Simulation summary

CdMgSSe in #160 / PET-OMat-S (machine-learned potential) / formation energy from the elements -0.98 eV per atom
LiNbS₃ in #161, (0001) plane strained biaxially by +1.5%, remaining dimensions unchanged / GGA-PBE / calculated lowest direct band-gap energy E_dir 1.070 eV
Zr₄SSe₇, atomically thin sheet, biaxial in-plane strain ε = +1.5% / HSE06@PBE / calculated lowest direct band-gap energy E_dir 1.659 eV
GaScBN₃ in #156 / r2SCAN meta-GGA / formation energy from the elements -0.74 eV per atom
LiFe₆Ga₄ in #166 / MACE-MPA-0 (machine-learned potential) / average volume per atom 13.4 Å3/atom
GaIn₃O₆ in #6, +2% uniaxial deformation along [100] / GGA-PBEsol (remark: doubtful) / m_h* (harmonic average over directions) 1.927 m_0
YInAlN₃ in #12 / GGA-PBE / conduction-band effective mass 0.17 m_0
LiAgTaNbO₆ in #146 / GGA-PBEsol / density ρ 7.060 g/cm^3 / average nearest-neighbour interatomic distance 1.978 angstrom / unit-cell parameter a 5.335 angstrom / lattice parameter c 13.88 angstrom / average distance from the Ag site to its 6 nearest neighbors 2.506 angstrom
InGa3S4 in P3m1 / PBE0 / calculated VBM–CBM gap 2.85 eV
CoSb₆Te₂ in #189, at 3 gigapascals / r²SCAN+SOC / electronic DOS g(E_F) 0.607 states/eV per atom
Si₃H, atomically thin sheet, biaxial in-plane strain ε = -2% / HSE06 hybrid DFT / calculated lowest direct band-gap energy E_dir 2.555 eV
CoPd₃Si₄ in #6, under biaxial strain of -2.4% in the (001) plane / GGA-PBE (remark: doubtful: it includes the strain energy of another functional's geometry) / E_strained − E_unstrained 23.67 meV atom⁻¹
stannite-type Cu₂CoSiS₄ / HSEsol / total magnetic moment per atom 0.00 μB/atom
Co₃NiSi₈ in #65 / PET-MAD-S 1.6 (machine-learned potential) / average volume per atom 12.5 Å3/atom
Sn₃C₂Ge in #186 / PET-OMat-S (machine-learned potential) / bulk elastic modulus 75 GPa
AuZnAl in #216 / MACE-MPA-0 (machine-learned potential) / modulus of rigidity (Hill average) 16.95 GPa / VRH Young's modulus 47.73 GPa / elastic tensor component C11 98.96 GPa / elastic tensor component C12 80.38 GPa / elastic tensor component C44 25.33 GPa / ν_VRH 0.408
FeGa₂ in #123, at the lattice parameters of FeSi₂ / r2SCAN meta-GGA / total magnetic moment per atom 0.25 μB/atom
NaSb₂NbO₆ in #99, at 4 gigapascals / PBE+D3(BJ) / average volume per atom 13.8 Å3/atom
RhCu2Al6 in C2/m, at 15 GPa / GGA-PBE / average volume per atom 14.8 Å3/atom
LaB6 in Pm-3m, at 4 GPa / r2SCAN meta-GGA (remark: without LO-TO splitting) / ω_max(Γ) 1305 cm-1; vs measured: LaB6 (Pm-3m) at ambient pressure: highest zone-centre phonon 1262 cm⁻¹ (single crystal, A1g mode, highest of the Raman-active modes, Raman scattering)
alpha-GaAsO4 in P3121, -2% biaxial strain in the (0001) plane / HSE06@PBE / calculated VBM–CBM gap 4.94 eV
Zn2SbI in P-6m2 / GGA-PBE / electronic DOS g(E_F) 0.308 states/eV per atom / avg. Fermi velocity v_F 6.868 10⁵ m/s
WZ AlAs, under biaxial strain of -3% in the (101̄0) plane / GGA-PBE / average volume per atom 22.6 Å3/atom; vs measured: unstrained AlAs (F-43m): volume 22.67 Å³/atom (diffraction)
Li2TaNbO6 in R3 / GGA-PBE (remark: doubtful: it includes the strain energy of another functional's geometry) / formation energy from the elements -2.63 eV per atom
K₃MnCu₂F₉ in #123 / PBE+U / unit-cell parameter a 4.158 angstrom / lattice parameter c 12.33 angstrom
Fe₃Ni₃AlSb in #38, under biaxial strain of +0.75% in the (001) plane / GGA-PBEsol / total magnetic moment per atom 0.79 μB/atom
YNbO₄ in #115, at 15 gigapascals / SCAN (remark: doubtful) / m_h* (harmonic average over directions) 1.332 m_0
Al2AsSb in P-4m2 / PBE+D3(BJ) / lowest q = 0 optical phonon frequency ν_opt (minus sign if imaginary) 73.21 cm-1
TlInAsBr in Fmmm, +1.5% biaxial strain in the (001) plane / GGA-PBE / average volume per atom 31.8 Å3/atom
Pb₂SnTiO₆ in #99 / GGA-PBEsol / m_h* (harmonic average over directions) 0.588 m_0
AgTaO3 in R-3c / GGA-PBE / calculated VBM–CBM gap 1.98 eV
CsPbCl₂Br in #123, -3% uniaxial deformation along [100] / GGA-PBEsol / calculated lowest direct band-gap energy E_dir 1.331 eV; vs measured: unstrained CsPbCl2Br (alloy, Pnma): band gap 2.88 eV